## triclinic CuInSi4P4 in No. 1, (3-10) surface plane
r²SCAN results
remark: may be polar
surface energy per unit area: 1.07 J/m²

## tetragonal NaBi2 in No. 129, (001) surface plane
r2SCAN+rVV10 results
surface energy per unit area: 0.26 J/m²

## trigonal KCaAu2As2 in No. 164
r²SCAN results
V/N: 25.1 Å3/atom

## rhombohedral BaCaNI in No. 160
r²SCAN results
V/N: 27.0 Å3/atom

## cubic IrZnAl2 in No. 225
r2SCAN+rVV10 results
enthalpy of formation: -0.46 eV per atom

## orthorhombic Mo7S13 in No. 31
r2SCAN+D4 results
V/N: 18.3 Å3/atom

## orthorhombic potassium metavanadate (KVO3) in No. 57
HSE06 results
calculated minimum direct energy gap: 4.66 eV
experimental value: band gap 3.1 eV (powder, 295 K, diffuse reflectance)

## trigonal elemental silver (Ag) in No. 162
r2SCAN+rVV10 results
calculated E_gap: 0.00 eV
experimental value: Ag (Fm-3m): band gap 0 eV (a metal, no gap)

## La4Y2O9 in C2/m
HSE06 results
calculated E_gap: 5.43 eV

## antiperovskite manganese nickel nitride
r²SCAN results
G-modulus: 85 GPa
elastic modulus (E): 212 GPa

## tetragonal NaLiCaI4 in No. 91
PBEsol, at the ground state's structure results
estimated energy separation from the Ce³⁺ 5d state to the conduction band minimum: 2.00 eV

## cubic Na3AsSe3 in No. 198, (110) surface plane
r2SCAN+rVV10 results
surface energy per unit area: 0.39 J/m²

## Nd3BeAlS7 in P63, P on S's site
r2SCAN, against HSE06's band edges results
remark: 4f levels left out
donor ionisation energy (E_C − E_D): 2.47 eV
dopant acceptor ionisation energy from the valence-band edge: 1.22 eV
ionization energy of the deepest defect level, measured from the nearer band edge: 1.22 eV

## monoclinic ordered Hg0.75Zn0.25F in No. 14
r2SCAN+rVV10 results
enthalpy of formation: -1.64 eV per atom

## tetragonal ordered Ga0.75Al0.25P in No. 121
r²SCAN results
net spin moment: 0.00 Bohr magnetons per atom

## orthorhombic TiNiAl in No. 74
r²SCAN results
largest atom-resolved magnetic moment: 0.77 μ_B
magnetic polarization J: 0.30 T
magnitude of the spin polarisation of the Fermi-level density of states: 24 %
magnetic energy difference ΔE = E_other − E_FM (lowest-energy other order): 13 meV per magnetic atom

## tetragonal PrRu2Si2 in No. 139
r2SCAN, from the Fermi surface results
direction-averaged plasma frequency: 4.69 eV

## rhombohedral Zr2WRe3 in No. 166, (12-32) surface plane
r²SCAN results
vacuum work function: 3.89 eV

## orthorhombic K6Tl2TaNbO6F6 in No. 38, interstitial H
the study of a defect in DD-RSH-CAM (on r2SCAN+rVV10's structures) results
DD-RSH-CAM donor ionization energy of interstitial hydrogen (level below E_C): 0.51 eV
defect acceptor level above the VBM (DD-RSH-CAM): 4.25 eV
DD-RSH-CAM depth of the defect's deepest level from the nearer band edge: 0.51 eV

## orthorhombic RbKTa2Te2O12 in No. 44, (013) surface plane
r²SCAN results
remark: may be polar
surface energy per unit area: 1.14 J/m²

## triclinic Cu3Al15TeS23 in No. 1
the study of doping limits (r2SCAN+rVV10, against HSE06's band edges) results
p-type pinning level E_pin − E_VBM: 0.69 eV
upper limit of the Fermi level under n-type doping, measured down from the CBM: 0.72 eV
min(n-type doping limit below CBM, p-type doping limit above VBM): 0.69 eV

## HgW7Si14N28 in P-6
the study of doping limits (r2SCAN+rVV10, against HSE06's band edges) results
upper limit of the Fermi level under n-type doping, measured down from the CBM: -0.35 eV

## Au2Al3Si in Pn-3m
r²SCAN results
net spin moment: 0.00 Bohr magnetons per atom

## trigonal InGe3O3N3 in No. 162
HSE06 results
calculated E_gap: 3.68 eV

## LiGdHg10Se4S8 in P1
r2SCAN+rVV10 results
remark: the magnetic order is undecided
largest atom-resolved magnetic moment: 6.98 μ_B

## PbY2O2 in I4/mmm, (101) surface
r²SCAN results
vacuum work function: 3.34 eV

## tetragonal Ba6Hf4Nb4O19 in No. 139
r²SCAN results
V/N: 14.6 Å3/atom

## orthorhombic Sr3NiCu2 in No. 63
GGA-PBEsol results
G-modulus: 18 GPa
elastic modulus (E): 45 GPa

## Hg2SO3F4 in P21/c
HSEsol results
calculated E_gap: 2.88 eV

## hexagonal tungsten(VI) oxide (WO3) in No. 183
r2SCAN+U results
net spin moment: 0.00 Bohr magnetons per atom

## TiAl2Si in Pmma, (112) surface
r²SCAN results
surface energy per unit area: 1.07 J/m²

## monoclinic TiVO4(OH) in No. 9
r2SCAN+U+rVV10 results
bulk modulus B: 49 GPa